trigonal VSnS3Se in P3m1, +1.2% shear deformation between [11-20] and [1-100] by PBE+D3(BJ) → DOS spin polarization near EF 87.83 %, maximum local spin moment 1.150 μ_B, energy relative to the unstrained structure 0.420 meV/atom, shear component of the stress tensor 0.529 GPa
tetragonal KLaV2O6 in P4/mmm by WC (remark: doubtful) → DOS spin polarization near EF 36.01 %
BaMnSb2 in I4/mmm by PBEsol (remark: not the ground state) → DOS spin polarization near EF -7.29 %, maximum local spin moment 3.405 μ_B; vs expt.: ordered moment = 3.95 μB (for Mn, at 4 K, by neutron diffraction, on a single crystal)
tetragonal ScCoO3 in P4mm, pressurized to 3 GPa by PBE (remark: doubtful) → DOS spin polarization near EF -58.19 %
orthorhombic Fe3CoNi in Fmm2, under biaxial strain of -3.6% in the (100) plane, other dimensions fixed by PBEsol → DOS spin polarization near EF -23.57 %, maximum local spin moment 2.360 μ_B, average in-plane stress (σxx + σyy)/2 (tensile > 0) -17.96 GPa
tetragonal MnFePtCo in P4mm by PBE (remark: doubtful) → DOS spin polarization near EF -47.40 %
cubic Cs2AgCoF6 in Fm-3m by PBE → DOS spin polarization near EF -69.92 %, maximum local spin moment 2.825 μ_B
tetragonal Sr2ZrRuO6 in I4/m, (001) biaxial strain, ε = -1.5% by PBEsol → DOS spin polarization near EF -94.29 %, maximum local spin moment 1.382 μ_B, energy relative to the unstrained structure 6.569 meV/atom, average in-plane stress (σxx + σyy)/2 (tensile > 0) -5.146 GPa
spinel Co2TiO4 in Fd-3m by PBEsol (remark: doubtful: the average over energy may be far from the value at the Fermi level itself, and can even change the other way) → DOS spin polarization near EF -92.02 %
Ba2SbVO6 in P4/mmm, spins ferromagnetic by PBE → DOS spin polarization near EF 78.99 %, maximum local spin moment 1.329 μ_B
trigonal Mn2PCl in P3m1, (0001)-layered antiferromagnetic order by PBEsol (remark: doubtful) → DOS spin polarization near EF 13.70 %
tetragonal Ce2BiO2 in I4/mmm by SCAN → DOS spin polarization near EF 73.54 %, maximum local spin moment 0.695 μ_B
orthorhombic LaCoO2Te in Pmm2 by LDA+U → DOS spin polarization near EF -74.92 %, maximum local spin moment 2.364 μ_B